Calculated properties

Within r²SCAN, ScAlN$_2$ (No. 166) (remark: without LO-TO splitting) is found to have a top zone-centre optical mode of 702 cm⁻¹.
Co3Pd5Ni2 (P3m1) was studied in SevenNet-l3i5 (machine-learned potential), where its wavenumber of the lowest-lying optical phonon at the Brillouin zone centre (negative if imaginary) equals 32.79 cm⁻¹.
In the lab, unstrained BN (hexagonal, AA' stacking, P63/mmc) shows a highest zone-centre phonon of 1366 cm⁻¹ (Raman spectroscopy). w-BN (P63mc) (+1.12% shear strain between [1-100] and [11-20]) was studied in PET-OMAD-S (machine-learned potential) (remark: without LO-TO splitting), where its top zone-centre optical mode equals 1130 cm⁻¹.
GeSc$_2$Se$_2$Te$_2$ (No. 44) (uniaxial [001] strain of -1.2%) was studied in PBE, where its a-axis lattice constant equals 5.706 Å, its b equals 5.796 Å, its lattice constant c equals 11.22 Å, its D$_{calc}$ equals 5.154 g/cm3, its mean nearest-neighbour distance equals 2.720 Å and its shortest center-to-vertex distance in the Se coordination polyhedron equals 2.621 Å.
BiSbS3 (R3m) was studied in r2SCAN+D3(BJ), where its mean atomic volume equals 25 Å3/atom.
Mo2IrCu (Pmm2) (at 8 GPa) was studied in LAK, where its calculated band gap equals 0.0 eV.
Within PET-MAD-S 1.6+D3(BJ) (machine-learned potential), CuAu-ordered AlGaN$_2$ is found to have a mean atomic volume of 11 Å3/atom.
Within LDA, Sn$_3$Si$_7$ (No. 160) (remark: doubtful: the gap is so narrow that the bands may be crossed or inverted) is found to have a calculated minimum direct band gap of 0.097 eV.
AuInO2 (R-3m) (on the lattice of AgInO2) was studied in PBEsol, where its wavenumber of the lowest-lying optical phonon at the Brillouin zone centre (negative if imaginary) equals 94.80 cm⁻¹.
Within PET-OMat-S (machine-learned potential), Co1 Mg1 O8 Ti4 (No. 216) (remark: without LO-TO splitting) is found to have a top zone-centre optical mode of 605 cm⁻¹.
Within PBE, Mg$_9$Sm$_{11}$Fe$_4$ (No. 65) is found to have an E$_f$ of 0.0 eV atom⁻¹.
Within r²SCAN, MgZrO3 (Cm) (-2.4% biaxial strain in the (001) plane) is found to have a distance from Zr to its farthest first-shell neighbor of 2.274 Å and a (001) out-of-plane strain of 2.146 %.